r²SCAN gives delafossite AgGaO2 (space group R-3m, no. 166) a ΔHf of -1.42 eV/atom.
vdW-DF2 gives LiSeS7 (space group Cm) a ΔHf of -0.35 eV/atom.
GGA-PBEsol gives Sr2CuGe (space group Amm2, no. 38) (remark: without LO-TO splitting) an ω_max(Γ) of 222 cm-1.
optB86b-vdW predicts that V3InC2 (space group P63/mmc) has a D(E) averaged from about 0.4 eV below to about 0.4 eV above EF of 0.653 states/eV per atom.
PET-OMat-S (machine-learned potential) predicts that Ni6GeAs (space group P4/mmm, no. 123) has a cell volume per atom of 11.4 Å³ per atom.
vdW-DF2 gives NiAs-type BaO (space group P63/mmc, no. 194) a lowest zone-centre optic mode frequency (negative when imaginary) of 73.83 cm-1.
r2SCAN+SOC predicts that SrMgLa2 (space group Pmm2, no. 25) has a D(E) averaged from about 0.2 eV below to about 0.2 eV above EF of 1.127 states/eV per atom and a mean Fermi speed of 2.745 10⁵ m/s.
SOGGA predicts that GaMoO4F (space group P4/nmm, no. 129) (under 4 GPa pressure) has a cell volume per atom of 12.6 Å³ per atom.
r2SCAN+rVV10 gives Au3AgZn2 (space group P4/mmm, no. 123) a D(E) averaged from about 0.2 eV below to about 0.2 eV above EF of 0.245 states/eV per atom.
GGA-PBEsol gives YCuOTe (space group P4/nmm, no. 129) a lowest zone-centre optic mode frequency (negative when imaginary) of 57.99 cm-1, an average high-frequency dielectric constant of 9.213 and a n∞ (orientational average) of 3.035.
HSE gives Co3ZnAl2 (space group P4/mmm) a D(E) averaged from about 0.2 eV below to about 0.2 eV above EF of 0.203 states/eV per atom, a Hill-averaged shear modulus GH of 132.9 GPa, a VRH-averaged elastic modulus E of 323.5 GPa, a second-order elastic constant C11 of 340.0 GPa, a second-order elastic constant C12 of 117.5 GPa and a second-order elastic constant C13 of 120.3 GPa.
MACE-MPA-0+D3(BJ) (machine-learned potential) gives RbCdIrBr4Cl2 (space group C2, no. 5) ((100) biaxial strain, ε = +1.2%) an E_strained − E_unstrained of 0.444 meV/atom and an average in-plane stress (tensile positive) of 0.185 GPa.
HSE predicts that LaAgSb2 (space group P4/nmm) (remark: without LO-TO splitting) has an ω_max(Γ) of 154 cm-1. In experiments on LaAgSb2 (P4/nmm), the highest zone-centre phonon is 151 cm⁻¹ (single crystal, 295 K, Raman).
GGA-PBEsol gives Fr2AsOCl4F (space group I4mm, no. 107) ([001] axis strained uniaxially by -1.6%) an E_strained − E_unstrained of 0.402 meV/atom and a tension-positive uniaxial stress of -0.295 GPa.
optB86b-vdW predicts that Mg3CdF8 (space group Immm) (remark: doubtful: it includes the strain energy of another functional's geometry) has a ΔHf of -3.33 eV/atom.
LDA predicts that SrCaSSe (space group R3m, no. 160) has a cell volume per atom of 25.0 Å³ per atom.